Calculated properties

Task: estimate the OFR2 result for a neutral Ga monovacancy (V_Ga) in Ni2GaGeO6 (R3, No. 146) (40-atom cell, from the pure elements) (remark: doubtful: it includes the strain energy of another functional's geometry).
Answer: formation energy 4.82 eV

Task: estimate the PET-OMat-S (machine-learned potential) result for a neutral Pt monovacancy (v_Pt) (next to 8 Pt, 2 V and 2 Zr) in ZrVPt6 (P4/mmm, No. 123) (32-atom cell, from the pure elements).
Answer: formation energy 2.07 eV

Q: What does HSE give for Si5CGe4 (P1, No. 1)?
A: The DOS within ~0.4 eV of EF is 0.022 states/eV per atom.

Task: estimate the HSE result for MgTi2Ir2 (P4/mbm).
Answer: DOS within ~0.2 eV of EF 0.462 states/eV per atom

Task: estimate the LDA result for the (100) facet of YSc2N3 (P2_1/m, No. 11) (11.3 Å film).
Answer: computed smallest valence-to-conduction band gap at the same k-point 0.416 eV

Q: What does GGA-PBEsol give for the (110) facet of CaYPt2 (P4/mmm, No. 123) (9.8 Å film)?
A: The computed energy band gap is 0.00 eV.

Task: estimate the GGA-PBEsol result for Li5Sc3 (Cmmm, No. 65).
Answer: atomic volume 20.7 Å^3/atom

Task: estimate the PET-OMat-S (machine-learned potential) result for the (101) surface of Ta4GeSi (P4/mcc) (5.9 Å film).
Answer: γ_surf 2.29 J m⁻²

Task: estimate the PBEsol+DMFT result for the (0001) facet of Co2AlGe2 (P-3m1, No. 164) (4.7 Å film).
Answer: computed energy band gap 0.00 eV

Task: estimate the LDA result for the (100) facet of Ta2Pt (I4/mcm, No. 140) (12.7 Å film).
Answer: computed energy band gap 0.00 eV

Task: estimate the MS-PBEl result for MgRh2Al (Fm-3m, No. 225).
Answer: DOS within ~0.4 eV of EF 0.289 states/eV per atom

Task: estimate the LDA result for the (110) facet of HfVAu4 (P4/mmm, No. 123) (9.8 Å film) (remark: doubtful: it includes the strain energy of another functional's geometry).
Answer: γ_surf 1.61 J m⁻²

Task: estimate the r²SCAN result for neutral interstitial Ca (Ca_i) in CaZn (Cmcm, No. 63) (24-atom cell).
Answer: maximum host-atom displacement 3.236 Å

Task: estimate the BLYP+D3(BJ) result for the (100) facet of RbCa2Cl5 (Immm, No. 71) (10.5 Å film).
Answer: E_vac − E_CBM 1.42 eV

Q: What does MACE-MPA-0 (machine-learned potential) give for a neutral Pt vacancy in Zr2PtNiGe4 (Pm) (32-atom cell, from the pure elements) (remark: doubtful: it relaxed to a cell whose proportions differ from the given one's by over 8%)?
A: The formation energy is 1.97 eV.

Q: What does HSE give for Mo3S3I (R-3)?
A: The DOS within ~0.4 eV of EF is 0.396 states/eV per atom.

Task: estimate the r²SCAN+rVV10 result for the (0001) facet of nickel selenide (P6_3/m, No. 176) (7.5 Å film).
Answer: workfunction 4.85 eV

Q: What does PET-OMAD-S (machine-learned potential) give for a neutral S-on-W antisite (S_W) (site 2 of 3) in NbW3S7Se (P3m1, No. 156) (36-atom cell, from the pure elements) (remark: doubtful: it includes the strain energy of another functional's geometry)?
A: The formation energy is 5.11 eV.

Q: What does r²SCAN give for the (11-20) surface of HfTa2NbC4 (R3m) (4.8 Å film)?
A: The mean NN distance is 2.169 Å, the film thickness measured between the outermost atomic centers is 3.198 Å and the shortest interatomic distance is 2.095 Å.

Q: What does r²SCAN give for NbPd3 (Pmmn, No. 59)?
A: The atomic volume is 15.3 Å^3/atom.
Experiment gives NbPd3 (I4/mmm) a volume of 15.01 Å³/atom (diffraction).

Q: What does BEEF-vdW give for the (001) facet of V3Cr2 (I4/mmm, No. 139) (14.5 Å film)?
A: The DOS within ~0.2 eV of EF is 1.153 states/eV per atom.

Q: What does GGA-PBEsol give for Mg2InPN4 (Pmn2_1, No. 31)?
A: The Hill shear modulus is 77.76 GPa, the polycrystalline Young's modulus (Hill) is 199.4 GPa, the VRH Poisson's ratio is 0.282, the polycrystalline longitudinal sound velocity is 7.660 km s⁻¹, the transverse wave speed cT in a polycrystalline solid is 4.221 km s⁻¹ and the elastic-constant Debye temperature TD is 613.3 K.

Task: estimate the HSE result for substitutional P on the S site (P_S) (next to 3 Cd and 1 Mn) in Cd4MnS5 (I-4, No. 82) (1 in 15).
Answer: computed largest spacing between adjacent energy levels near the Fermi level 0.934 eV, computed electronic gap between occupied and empty levels 0.732 eV, M_tot per cell 14 μB and maximum local spin moment 4.457 μB

Task: estimate the HSE result for substitutional Mo on the Ca site (Mo_Ca) in lakargiite (calcium zirconate) (1 in 8) (remark: doubtful: the result may have an error that comes from the set-up or the analysis).
Answer: average of the 8 shortest interatomic distances from the doping site 2.553 Å

Q: What does r²SCAN give for Pt2Pd10AsP (I4/mmm, No. 139)?
A: The mass per unit volume is 12.02 g cm⁻³, the mean NN distance is 2.520 Å, the length of lattice vector a is 5.567 Å, the c is 13.90 Å, the mean interatomic distance between arsenic and its 8 nearest neighbouring atoms is 2.467 Å and the mean interatomic distance between phosphorus and its 8 nearest neighbouring atoms is 2.409 Å.

Q: What does Stillinger-Weber (force field) give for CdHg3Se2Te2 (R3m)?
A: The bulk modulus is 47 GPa.

Task: estimate the r²SCAN+SOC result for Ti3WRu2 (P4/mmm, No. 123) (remark: doubtful: it includes the strain energy of another functional's geometry).
Answer: ΔEf -0.54 eV atom⁻¹

Q: What does optPBE-vdW give for a neutral Cs vacancy (11-fold site) in Cs3MnI5 (I4/mcm) (36-atom cell)?
A: The computed largest spacing between adjacent energy levels near the Fermi level is 2.018 eV and the computed electronic gap between occupied and empty levels is 0.000 eV.

Q: What does LDA give for the (10-10) surface of ScTiIr (P-62m) (9.4 Å film)?
A: The DOS within ~0.2 eV of EF is 1.319 states/eV per atom.

Task: estimate the PET-OMat-S (machine-learned potential) result for substitutional Ge on the As site (Ge_As) (site 3 of 4) in InAl4PAs4 (R3m, No. 160) (1 in 16).
Answer: ΔE_sub 1.53 eV

Task: estimate the r²SCAN result for CaNiGe (P4/nmm, No. 129).
Answer: DOS within ~0.2 eV of EF 0.690 states/eV per atom

Q: What does HSE give for a thin film exposing the (11-20) face of HfTe (about 7 Å thick, with Se for the outermost Te) (remark: doubtful: this k-mesh is coarse for a metal)?
A: The E_vac − E_CBM is 3.26 eV.